Computed values

LaZnCu4 [No. 216]
functional: r²SCAN+SOC
volume: 15.6 Å³ per atom

Cd2AsI [No. 122], external pressure of 1 GPa
functional: CAM-B3LYP
volume: 33.6 Å³ per atom

Mo2TaVC4 [No. 166]
functional: PBEsol
volume: 10.0 Å³ per atom

Cd5ZnTe6 [No. 156]
functional: Stillinger-Weber (force field)
volume: 32.9 Å³ per atom

PbSi3CGe3 [No. 160]
functional: GFN1-xTB (tight binding)
volume: 21.6 Å³ per atom

ordered Cs0.5Rb0.5F [No. 123]
functional: PBEsol
volume: 21.2 Å³ per atom

BaSrGa4O8 [P-31m]
functional: MACE-MPA-0 (machine-learned potential)
volume: 15.2 Å³ per atom

cobalt monoboride [No. 62], biaxially strained by +1.6% in the (001) plane
functional: HSE06
volume: 7.6 Å³ per atom
measured: unstrained CoB (Pnma): volume = 7.86 Å³/atom (diffraction)

Sc3Ni2Zn [No. 123]
functional: r2SCAN
volume: 16.5 Å³ per atom

YScAg4 [No. 12], biaxially strained by +0.5% in the (010) plane
functional: r²SCAN+SOC
volume: 20.0 Å³ per atom

Li2CdSiSe4 [No. 82]
functional: PBEsol
volume: 23.8 Å³ per atom

SrTiSb [No. 139]
functional: r2SCAN
volume: 27.7 Å³ per atom

Ba2AgCuTe2F2 [No. 115], external pressure of 4 GPa
functional: SevenNet-l3i5 (machine-learned potential)
volume: 22.7 Å³ per atom

Cs2NaNbSe4 [No. 121]
functional: optB88-vdW
volume: 35.5 Å³ per atom

TaMo3Au2 [No. 38]
functional: PET-OMAD-S (machine-learned potential)
volume: 16.1 Å³ per atom

SnO2 [Pbca], +1.5% biaxial strain in the (001) plane
functional: optPBE-vdW
volume: 11.7 Å³ per atom
measured: unstrained SnO2 (P42/mnm): volume = 11.91 Å³/atom (diffraction)

NbRuCo2 [No. 123]
functional: r2SCAN
volume: 12.7 Å³ per atom

silicon carbide [No. 187]
functional: BEEF-vdW
volume: 14.9 Å³ per atom
measured: SiC (24-layer polytype, R3m): volume = 10.37 Å³/atom (diffraction)

L12 PtNi3 [Pm-3m], -1% biaxial strain in the (110) plane
functional: PET-OMat-S (machine-learned potential)
volume: 12.0 Å³ per atom

Ga5AlSb5As [P3m1]
functional: PBEsol+D3
volume: 27.2 Å³ per atom

WMoSi3C5 [R3m]
functional: HSE06
volume: 11.3 Å³ per atom

Fr2KYBr6 [No. 225]
functional: MS1
volume: 42.4 Å³ per atom

greenockite (cadmium sulphide), +2% [0001] uniaxial strain
functional: r2SCAN
volume: 25.6 Å³ per atom
measured: unstrained CdS (P63mc): volume = 25.12 Å³/atom (diffraction)

Cu2Al2TeSeS2 [No. 1]
functional: r2SCAN
volume: 21.2 Å³ per atom

Mg2YSi2 [No. 123]
functional: PBEsol
volume: 19.7 Å³ per atom

ordered Nb0.5Ta0.5Al [No. 65]
functional: PBEsol
volume: 16.4 Å³ per atom

V2Co3Ni [No. 65], external pressure of 2.5 GPa
functional: PET-OMat-S (machine-learned potential)
volume: 11.1 Å³ per atom

cubic calcium metasilicate perovskite, -1% [001] uniaxial strain
functional: LDA
volume: 8.8 Å³ per atom
measured: unstrained CaSiO3 (P-1): volume = 12.56 Å³/atom (diffraction)

In2O3 [P63/mmc]
functional: MACE-MPA-0 (machine-learned potential)
volume: 14.0 Å³ per atom
measured: In2O3 (R-3c): volume = 12.61 Å³/atom (diffraction)

CZTSe [No. 121]
functional: MACE-MPA-0 (machine-learned potential)
volume: 23.9 Å³ per atom
measured: volume = 22.93 Å³/atom (diffraction)

YNi4Ge [No. 65]
functional: AM05
volume: 13.5 Å³ per atom

Sc3In3YN7 [No. 160]
functional: r2SCAN
volume: 12.4 Å³ per atom